Sc2OSeTe (space group P1, No. 1) by LAK (remark: doubtful: so small a gap may close between the k-points) -> calculated band gap 0.07 eV
AgAsNF (space group R3m, No. 160), on the lattice of NaAsNF by HSE06@PBE -> calculated band gap 1.47 eV
SrCaSn2O6 (space group Fm-3m, No. 225) by DFT-PBEsol (remark: doubtful) -> hole mass (harmonic mean over directions) 0.976 m_e
LaMn2NbO6 (space group Pc, No. 7) by DFT (r2SCAN) -> largest spin moment on one atom 4.550 μB
InGaAlN3 (space group Cm) by DFT-PBEsol (remark: without LO-TO splitting) -> top optical phonon 690 cm⁻¹
rock-salt TaC (space group Fm-3m) by PET-OMat-S (machine-learned potential) -> longitudinal speed of sound in a polycrystal 6.270 km/s, transverse speed of sound in a polycrystal 3.537 km/s, elastic Debye temperature 523.2 K [measured: Debye temperature 459 K (NaCl type, 298 K, diffraction, X-ray Debye-Waller factors)]
LuIn3 (space group Pm-3m, No. 221) by DFT (LDA) -> volume 22.1 Å³ per atom [measured: volume 23.59 Å³/atom (diffraction)]
Pt4S3Se3Te2 (space group Pm, No. 6), +1.6% uniaxial strain along [010] by DFT (LDA) -> density of states within about 0.4 eV of the Fermi level 0.253 states/eV per atom